ordered CoNiSn0.5Si0.5 (#26), 1 + 1 superlattice | MS1 | net magnetization: 0.43 Bohr magnetons per atom
alpha-ZrSi (#62) | SCAN (remark: doubtful: it includes the strain energy of another functional's geometry) | enthalpy of formation: -0.97 eV atom⁻¹ [measured: formation enthalpy -37 kcal/mol, or -0.802 eV/atom (FeB type, 298 K)]
GeSb2Se4, 2D slab, two layers, turned 180°, Se over Ge | MS2 (remark: doubtful: the k-mesh, or the interpolation on it, may be too coarse) | WF: 5.61 eV
ZnSiAsP (#24), 1 + 1 superlattice | HSE06 (remark: doubtful) | effective mass of electrons: 0.34 m0
Co3PtZr2Si4 (#115) | LDA (remark: doubtful: it includes the strain energy of another functional's geometry) | enthalpy of formation: -0.93 eV atom⁻¹
Y10BC (#11), 2 + 2 superlattice | PBEsol | theoretical bandgap energy: 0.00 eV
Ba2CrWNi2As4 (C222), 2 + 2 superlattice | PBEsol | average distance between W and its 4 nearest neighbours: 2.438 Å
AgCuO3 (#5), 1 + 1 superlattice | MACE-MPA-0+D3(BJ) (machine-learned potential) | VRH shear modulus G: 32.01 GPa | VRH Young's modulus: 84.68 GPa | largest normal-mode wavenumber at the simulation cell's Brillouin-zone center: 516.0 cm^-1 | Poisson's ratio from the Hill-averaged bulk and shear moduli: 0.323 | polycrystalline longitudinal sound velocity: 4.394 km s⁻¹ | S-wave velocity of the polycrystalline material: 2.248 km s⁻¹
Ga2Hf (#191) | RPA@r2SCAN | enthalpy of formation: -0.32 eV atom⁻¹
CuBSeS (#81), 2 + 2 superlattice | PBEsol | S-wave velocity of the polycrystalline material: 3.387 km s⁻¹ | ΘD (elastic): 454.1 K
RbZnAs (P63/mmc) | HSE06 | directional harmonic mean hole mass ⟨1/mh*⟩⁻¹: 0.148 m0
RhY (#194) | PBEsol | mean atomic volume: 21.5 Å^3/atom [measured: RhY (Pm-3m): volume 19.77 Å³/atom (diffraction)]
DyAsO4 (#141) | PBEsol (remark: doubtful) | average distance between As and its 4 nearest neighbours: 1.710 Å
Sr2Sb2O4BrCl (P-1), 2 + 2 superlattice | optB88-vdW | directional harmonic mean hole mass ⟨1/mh*⟩⁻¹: 1.162 m0
ordered Sc2MnFeSi1.5Ge0.5 (#6), 4 + 4 superlattice | PBEsol | density of states within about 0.4 eV of the Fermi energy: 0.798 states/eV per atom | near-EF spin polarization: -11.71 % | largest atomic spin magnetic moment: 1.634 μ_B
Au2InSb (#38) | WC (remark: doubtful: it includes the strain energy of another functional's geometry) | enthalpy of formation: -0.15 eV atom⁻¹
ordered Mo0.5W0.5V4 (#83), 1 + 1 superlattice | AM05 | theoretical bandgap energy: 0.00 eV
ordered ZrTe0.5Se0.5S (#10), 2 + 2 superlattice | rev-vdW-DF2 | mean atomic volume: 25.3 Å^3/atom
BiBa2SbO6 (#12), 1 + 1 superlattice | SCAN (remark: doubtful: it includes the strain energy of another functional's geometry) | enthalpy of formation: -2.28 eV atom⁻¹
InKSb (#12) | PBEsol | mean atomic volume: 35.4 Å^3/atom
ordered ScPtPdZn0.5Cd0.5 (#115), 1 + 1 superlattice | vdW-DF-cx (remark: doubtful: it includes the strain energy of another functional's geometry) | enthalpy of formation: -0.93 eV atom⁻¹
TlF (#63) | RPA@r2SCAN | enthalpy of formation: -1.77 eV atom⁻¹ [measured: TlF (Pbcm): formation enthalpy -324.6 kJ/mol (298 K)]
Al2Ag3Cu3 (#25), 1 + 1 superlattice | SevenNet-l3i5 (machine-learned potential) | bulk modulus K: 111 GPa
Ga2MgSe4 (#111) | SCAN (remark: doubtful: it includes the strain energy of another functional's geometry) | enthalpy of formation: -0.86 eV atom⁻¹
PdVTa (#11), 2 + 2 superlattice | r²SCAN | crystal density: 12.09 g/cm^3 | average nearest-neighbor distance: 2.625 Å | unit-cell parameter a: 6.389 Å | cell length b: 3.149 Å | lattice parameter c: 9.237 Å | interaxial angle β in the conventional cell: 90.22 deg
RbBrF (#139) | PBEsol | enthalpy of formation: -1.91 eV atom⁻¹
Al2SnBi2 (I4/mmm) | vdW-DF-cx | mean atomic volume: 26.5 Å^3/atom
InCuMg2Ba (#107) | vdW-DF-cx (remark: doubtful: it includes the strain energy of another functional's geometry) | enthalpy of formation: -0.17 eV atom⁻¹
rock-salt InAs (Fm-3m) | LDA | mean atomic volume: 22.5 Å^3/atom [measured: InAs (F-43m): volume 27.79 Å³/atom (diffraction)]
RhGe (#62) | PET-MAD-S 1.6 (machine-learned potential) | mean atomic volume: 15.3 Å^3/atom [measured: volume 15.01 Å³/atom (diffraction)]
Li2Ni3Cu3 (#166), 2 + 2 superlattice | r²SCAN | enthalpy of formation: 0.04 eV atom⁻¹
NiSiGe (#129), 1 + 1 superlattice | PBEsol | enthalpy of formation: -0.33 eV atom⁻¹